Computed values

## BaAlSiF (space group P4/nmm)
PET-MAD-S 1.6 (machine-learned potential) results
K0: 52 GPa

## TaRu (space group P4/mmm), +1.5% uniaxial strain along [001]
DFT-LDA results
mean atomic volume: 15.2 A^3/atom
experiment: unstrained TaRu (P4/mmm): volume = 15.37 Å³/atom (diffraction)

## Ti4VIn3 (space group I4/mmm)
r2SCAN meta-GGA results
cell parameter a: 4.582 Å
lattice constant c: 13.63 Å
crystallographic density Dx: 6.813 g cm⁻³
mean nearest-neighbour distance: 2.809 Å
shortest bond length from Ti to its first coordination sphere: 2.790 Å
longest Ti–neighbour distance in the first coordination sphere: 3.240 Å

## Rb2MgCl2Br2 (space group I4/mmm)
DFT (PBEsol) results
mean atomic volume: 30.0 A^3/atom

## aluminium trichloride (space group P21/c), pressurized to 8 GPa
rev-vdW-DF2 results
calculated bandgap: 4.03 eV

## ScPb2TaO6 (space group P4/mbm)
DFT (PBEsol) results
mean atomic volume: 13.3 A^3/atom

## Cu2ZnGeS4 (space group Ama2), -3% biaxial strain in the (001) plane
HSE06 hybrid DFT results
cell parameter a: 7.352 Å
b-axis lattice constant: 7.336 Å

## TiCo2IrSi5 (space group P3m1), (0001) in-plane biaxial strain of -0.5%
r2SCAN meta-GGA results
cell parameter a: 3.847 Å
lattice constant c: 9.757 Å
crystallographic density Dx: 6.616 g cm⁻³
mean nearest-neighbour distance: 2.330 Å
shortest bond length from Ti to its first coordination sphere: 2.376 Å
longest Ti–neighbour distance in the first coordination sphere: 2.733 Å

## TaNi2Al5 (space group I4/mmm), pressurized to 6 GPa
PET-OMAD-S (machine-learned potential) results
K0: 165 GPa

## Ni3Si (space group Pm-3m), +2% biaxial strain in the (110) plane
HSE06 hybrid DFT results
calculated bandgap: 0.00 eV
experiment: unstrained Ni3Si (Pm-3m): band gap = 0 eV (metallic, no gap)

## Ta3FePt (space group Cmme)
PBEsol+DMFT results
maximum dynamically screened moment of a d shell in the paramagnetic state: 1.676 μ_B
instantaneous d-shell moment (maximum over sites): 2.282 μ_B

## Hf3SnS7Se (space group P3m1)
rev-vdW-DF2 results
calculated lowest direct band-gap energy E_dir: 1.331 eV

## AgHg2ScSe2S2 (space group P1)
PET-OMAD-S (machine-learned potential) results
enthalpy of formation: -0.59 eV/atom

## Pb2FeNbO6 (space group Fm-3m), +1.6% uniaxial deformation along [110]
DFT (PBEsol) results
remark: not the ground state; doubtful: two programs disagree under PBEsol
average DOS within approximately ±0.2 eV of the Fermi level: 0.192 states/eV per atom

## Ta2Ti5 (space group C2/m)
r2SCAN meta-GGA results
crystallographic density Dx: 8.168 g cm⁻³
mean nearest-neighbour distance: 2.736 Å
cell parameter a: 9.735 Å
b-axis lattice constant: 4.627 Å
lattice constant c: 5.446 Å
conventional unit-cell parameter β: 94.91 deg

## PbAgTeF (space group P4/nmm)
DFT (PBEsol) results
remark: without LO-TO splitting
highest Γ-point phonon frequency: 225 1/cm